DFT results

| Compound | Space group | Case | Method | Remark | Result | lab value |
|---|---|---|---|---|---|---|
| WTi3O8 | C2/m | under biaxial strain of +2.25% in the (010) plane, other dimensions fixed | DFT-LDA | doubtful | ΔE vs. the undeformed cell 17.71 meV/atom; direction-averaged in-plane stress σip (positive for tension) 11.27 GPa | - |
| TiAgAl2 | P4/mmm | - | SevenNet-0 (machine-learned potential) | without LO-TO splitting | highest Γ-point phonon frequency 278 cm^-1 | - |
| PdIr3GeSi3 | Pm | in the PdNi3GeSi3 lattice | DFT (PBE) | - | D(E) averaged from about 0.2 eV below to about 0.2 eV above EF 0.298 states/eV per atom | - |
| half-Heusler lithium zinc arsenide | - | - | PBEsol+D3 | - | bulk modulus 62 GPa | - |
| NbW | Cmmm | - | DFT (PBEsol) | - | atomic volume 16.4 Å^3/atom | - |
| chalcopyrite MgSnP2 | - | - | optB86b-vdW | doubtful: it includes the strain energy of another functional's geometry | formation enthalpy -0.33 eV/atom | - |
| SrAlP | P4/nmm | - | DFT (PBEsol) | - | D(E) averaged from about 0.2 eV below to about 0.2 eV above EF 0.222 states/eV per atom | - |
| Zr3Nb2O10 | C2/m | - | DFT (PBEsol) | - | atomic volume 10.5 Å^3/atom | - |
| NiSi | Pmmn | -1.5% uniaxial strain along [100] | LDA (VWN) | - | D(E) averaged from about 0.2 eV below to about 0.2 eV above EF 0.272 states/eV per atom; average electron speed at the Fermi level 5.869 10⁵ m/s | - |
| Sc5Cr2In4 | Pbam | - | DFT (PBE) | - | maximum spin magnetic moment on a single atom 2.870 μB | - |
| Cu2O (dicopper oxide) | Pn-3m | +1.5% (001) biaxial strain | DFT (PBE) | without LO-TO splitting | highest Γ-point phonon frequency 610 cm^-1 | unstrained Cu2O (cuprite, Pn-3m): highest zone-centre phonon 605 cm⁻¹ (single crystal, infrared reflectance with Kramers-Kronig transformation) |
| CoAs3O9 | Cc | - | PBE+U | - | magnetic moment per atom 0.00 Bohr magnetons per atom | - |